Simulation summary

Experiment gives CuAlO2 (R-3m) a hole mass of 0.6 m_e (delafossite 3R, single crystal, in the basal plane, 300 K, ARPES). Calculations on delafossite copper(I) aluminate (R-3m, #166) with r2SCAN yield an average effective mass of holes with the r²SCAN functional of 2.40 m₀, an electron density-of-states effective mass of 0.84 m₀, a lightest principal electron mass of 0.39 m₀, an electron effective mass in the heaviest direction of 1.30 m₀, a splitting between the lowest and next conduction bands at the conduction band minimum of 4.58 eV and a hole density-of-states effective mass of 17.53 m₀.